Computed values

When CaPtO₃ (P6₃22, hexagonal) is calculated with evGW0@r2SCAN, the calculated smallest direct gap is 4.936 eV.

We ran M05 on PbCd₃SSe₃ (P3m1, trigonal) and found that its calculated smallest direct gap is 3.048 eV.

When PbB₂Te₄ (I422, tetragonal) is calculated with TASK, the calculated smallest direct gap is 1.623 eV.

When Al₂GeS (I4̄2d, tetragonal) (4 GPa) is calculated with SCAN, the calculated smallest direct gap is 1.743 eV.

We ran GAM on Si₁₃C (Imm2, orthorhombic) and found that its calculated smallest direct gap is 0.284 eV.

We ran HSE on ordered K₀.₅Rb₂.₅AgBr₂ (C2/m, monoclinic) and found that its calculated smallest direct gap is 2.310 eV, its polycrystalline shear modulus in the Voigt-Reuss-Hill approximation is 5.47 GPa, its VRH-averaged elastic modulus E is 13.88 GPa, its Poisson's ratio (Voigt–Reuss–Hill average) is 0.269, its isotropic aggregate VP is 2.348 km s⁻¹ and its shear sound speed (polycrystalline) is 1.321 km s⁻¹.

When Sc5AlGaN7 (R3m) (-1% biaxial strain in the (0001) plane) is calculated with HSE, the calculated smallest direct gap is 2.067 eV.

We ran HSE on Li₂TiF₆ (P4₂/mnm, tetragonal) and found that its calculated smallest direct gap is 6.692 eV.

When Pb7SnS6Se2 (C2/m) (-1.5% biaxial strain in the (100) plane) is calculated with rSCAN, the calculated smallest direct gap is 0.411 eV.

We ran r2SCAN+D3(BJ) on C₈H₄Br₂O₂ (C2/c, monoclinic) and found that its calculated smallest direct gap is 3.880 eV.

When LiNbWO₆ (P4̄2₁m, tetragonal) is calculated with MN15-L, the calculated smallest direct gap is 3.208 eV.

We ran r²SCAN on BaPtTeS₆ (P312, trigonal) and found that its calculated smallest direct gap is 0.862 eV.

When BiSbSe₂Te (R3̄m, rhombohedral) is calculated with optB86b-vdW, the calculated smallest direct gap is 0.596 eV. In the lab, BiSbSe2Te (tetradymite solid solution, R-3m) shows a band gap of 0.3 eV (77 K, scanning tunneling spectroscopy).

When MgCdSeTe (R3m) is calculated with GW (G0W0@r2SCAN), the calculated smallest direct gap is 2.166 eV.

We ran HSE06+D3(BJ) on ordered W₀.₅Mo₀.₅S₁.₂₅Te₀.₇₅ (P3m1, trigonal) (-2.4% [112̄0] uniaxial strain) and found that its calculated smallest direct gap is 1.099 eV.

We ran HISS on C₂H₅N₃O₃ (Cc, monoclinic) (2 GPa) and found that its calculated smallest direct gap is 5.424 eV.

When Sc₆WO₁₂ (R3̄, rhombohedral) (+2% [11̄00] uniaxial strain) is calculated with revTPSS, the calculated smallest direct gap is 3.368 eV.

We ran DFT-LDA on CaAsP (Pna2₁, orthorhombic) and found that its calculated smallest direct gap is 1.104 eV.

When alpha-CF₄ (C2/c, monoclinic) (6 GPa) is calculated with CAM-B3LYP, the calculated smallest direct gap is 16.14 eV.

When NaCl-type BaS is calculated with r2SCAN0, the calculated smallest direct gap is 4.105 eV. In experiments on BaS (Fm-3m), the smallest direct gap is 3.94 eV (NaCl type, single crystal, 2 K, direct gap at X point).

When BaPbScNbO6 (R3) is calculated with HSE (remark: doubtful), the calculated smallest direct gap is 4.273 eV and the directionally averaged hole effective mass (harmonic mean) is 0.958 m0.

We ran r²SCAN on CdPb3Zn4Se8 (P3m1) (on the lattice of CdHg3Zn4Se8) and found that its calculated smallest direct gap is 1.344 eV.

When Ag₃CuSe₂ (Ibam, orthorhombic) is calculated with HSEsol, the calculated smallest direct gap is 1.406 eV.

We ran DSH on Al₄ZrGeO₁₀ (Amm2, orthorhombic) and found that its calculated smallest direct gap is 7.418 eV.

We ran DSH on C₁₄H₁₀N₄O₄ (P1̄, triclinic) (1 GPa) and found that its calculated smallest direct gap is 6.476 eV.

We ran rVV10 on C3H3IO2 (Cmce) (at 1.5 GPa) and found that its calculated smallest direct gap is 2.272 eV.

We ran HSE on K₂HgGeSe₄ (I4̄2m, tetragonal) and found that its calculated smallest direct gap is 2.647 eV, its polycrystalline shear modulus in the Voigt-Reuss-Hill approximation is 10.53 GPa, its VRH-averaged elastic modulus E is 27.09 GPa, its C11 is 34.56 GPa, its C12 is 12.76 GPa and its C13 is 7.61 GPa.

When a two-dimensional (2D) nanosheet of ScGeBiTe₄ (+0.75% in-plane biaxial strain) is calculated with HSEsol, the calculated smallest direct gap is 1.217 eV.

We ran HSE on InWN₃ (Pmc2₁, orthorhombic) (using the YWN₃ cell parameters) and found that its calculated smallest direct gap is 1.692 eV and its median optical transition energy is 4.714 eV.

We ran GGA-PBEsol on Sn₆SiO₈ (F4̄3m, cubic) and found that its calculated smallest direct gap is 1.606 eV.

We ran HSE on ordered In₀.₂₅Ga₀.₇₅P₀.₂₅Sb₀.₇₅ (Amm2, orthorhombic) and found that its calculated smallest direct gap is 0.625 eV and its median optical transition energy is 3.865 eV.

When TaNbI6Br2 (C2) (-0.75% uniaxial strain along [010]) is calculated with SG4, the calculated smallest direct gap is 0.240 eV.